DFT results

When β-strontium disilicide is calculated with PET-OMat-S (machine-learned potential), the E_form is -0.37 eV/atom. When it is measured, the formation enthalpy is -120.9 kJ/mol (298 K, Knudsen effusion mass spectrometry and weight loss).
We ran SCAN on Cr3Ga in Pm-3n, #223 (remark: doubtful: it includes the strain energy of another functional's geometry) and found that its E_form is 0.14 eV/atom. Experimentally, it has a formation enthalpy of -47.1 kJ/mol (give or take 0.019, by high-temperature direct synthesis calorimetry).
We ran r2SCAN+SOC on TaTi2Se6 in C2/m (remark: doubtful: it includes the strain energy of another functional's geometry) and found that its E_form is -1.18 eV/atom.
We ran vdW-DF-cx on La3YO4I4 in I4mm, #107 and found that its E_form is -3.10 eV/atom.
When HfZrN2 in C2/m, #12 is calculated with PET-OMat-S (machine-learned potential), the E_form is -1.82 eV/atom.
We ran PET-MAD-S 1.6+D3(BJ) (machine-learned potential) on Zn4Zr2SiGeN8 in P1, #1 and found that its E_form is -0.90 eV/atom.
When MnP-type zirconium monotelluride is calculated with DFT-LDA, the E_form is -0.97 eV/atom.
When CuPt-ordered InAlP2 in R3m is calculated with DFT (PBEsol), the E_form is -0.37 eV/atom.
We ran DFT-LDA on HfSnSe2Te2 in Pm, #6 (remark: doubtful: it includes the strain energy of another functional's geometry) and found that its E_form is -0.61 eV/atom.
When HfZrSe4 in R-3m, #166 is calculated with PET-OMat-S (machine-learned potential), the E_form is -1.00 eV/atom.
When MgO in Fm-3m is calculated with MACE-MPA-0 (machine-learned potential), the E_form is -2.83 eV/atom. Experimentally, it has a formation enthalpy of -601.7 kJ/mol (298 K, coarse-crystalline).
When ZnCd3Ge2Si2O12 in P1, #1 is calculated with MACE-MPA-0 (machine-learned potential), the E_form is -1.76 eV/atom.
We ran SevenNet-l3i5 (machine-learned potential) on Hf4Ti4C5 in C2/m, #12 and found that its E_form is -0.77 eV/atom.
When ScInTa2O8 in Cm, #8 is calculated with rSCAN (remark: doubtful: it includes the strain energy of another functional's geometry), the E_form is -2.91 eV/atom.
When Mg6SnZnO8 in C2/m, #12 is calculated with MACE-MPA-0 (machine-learned potential), the E_form is -2.31 eV/atom.
We ran DFT (PBEsol) on In2PAs in Pm, #6 and found that its E_form is -0.20 eV/atom.